DFT results

| formula | space group | system | functional | remark | result | measured |
|---|---|---|---|---|---|---|
| Co4CaO8 | C2/m, no. 12 | - | r2SCAN+U | the magnetic order is undecided | maximum local moment m_max 1.02 μ_B; saturation magnetic polarisation Js 0.00 T; energy by which FM order is favored over the best competing order -20 meV per magnetic atom | - |
| GaCu2Se2I | I-4m2, no. 119 | - | r2SCAN+rVV10 | - | magnetic moment per atom 0.00 Bohr magnetons per atom | - |
| La2O2I | P4/nmm, no. 129 | - | r2SCAN+rVV10 | - | atomic volume 26.3 Å³ per atom | - |
| SnInBr3 | R3c, no. 161 | - | r2SCAN+rVV10 | - | magnetic moment per atom 0.00 Bohr magnetons per atom | - |
| CdMn6O8 | Fm-3m | - | r2SCAN | - | atomic volume 10.9 Å³ per atom | - |
| Cu6Sr2P5 | I4/mmm, no. 139 | - | r2SCAN | - | atomic volume 15.8 Å³ per atom | volume = 16.06 Å³/atom (293 K, diffraction) |
| Cs2MnF6 | Fm-3m | - | r2SCAN | - | density 4.04 g/cc; decomposition energy (negative if stable) -65 meV/atom; energy of cohesion 4.12 eV atom⁻¹ | density = 4.068 g/cm³ (K2PtCl6 type, X-ray density) |
| VCl2 | Fd-3m | - | r2SCAN+rVV10 | - | density 3.19 g/cc; decomposition energy (negative if stable) -190 meV/atom; energy of cohesion 4.29 eV atom⁻¹ | VCl2 (P-3m1): density = 3.09 g/cm³ (293 K), cohesive energy = 3.98 eV per atom (heats of formation) |
| BiLa3Se3 | C2, no. 5 | - | r2SCAN+rVV10 | - | heat of formation -2.04 eV atom⁻¹ | - |
| Lu2TlFrSe4 | R-3m, no. 166 | - | HSEsol | - | atomic volume 29.1 Å³ per atom | - |
| YbOCl | P213, no. 198 | - | r2SCAN+rVV10 | - | maximum local moment m_max 0.92 μ_B; saturation magnetic polarisation Js 0.23 T; energy by which FM order is favored over the best competing order 1 meV per magnetic atom | YbOCl (layered trigonal R-3m): saturation moment per atom = 0.5333 μB (single crystal, in a saturating field, along c, 1.8 K, vibrating sample magnetometry) |
| ZnPd3Ni | P4/nmm, no. 129 | u: 6.7, double counting: fixed, kelvin: 600 | PBEsol+DMFT at 600 K with U = 6.7 eV and a fixed double counting, paramagnetic | - | DMFT gap in the paramagnetic phase 0.0 eV | - |
| GdMg3 | Fm-3m | - | PBE | - | shear modulus μ 26 GPa; E 63 GPa | - |
| TlRb3O3 | C2/m, no. 12 | - | r2SCAN+rVV10 | - | atomic volume 22.1 Å³ per atom | - |
| ZnTl2Se4 | Fd-3m, no. 227 | - | HSE06+D3 | - | theoretical bandgap energy 0.00 eV | - |
| NbFeSrBaO6 | F-43m, no. 216 | - | r2SCAN | - | maximum local moment m_max 3.93 μ_B; saturation magnetic polarisation Js 0.00 T; energy by which FM order is favored over the best competing order -34 meV per magnetic atom | - |